Te in Pm-3m by r2SCAN -> DOS near E$_F$ (about ±0.2 eV) 0.535 states/eV per atom, average Fermi velocity 16.35 10⁵ m/s
LiMgPtSn in F$\bar{4}$3m, no. 216 by WC -> cell volume per atom 17 Å3/atom; vs measured: volume = 16.36 Å³/atom (diffraction)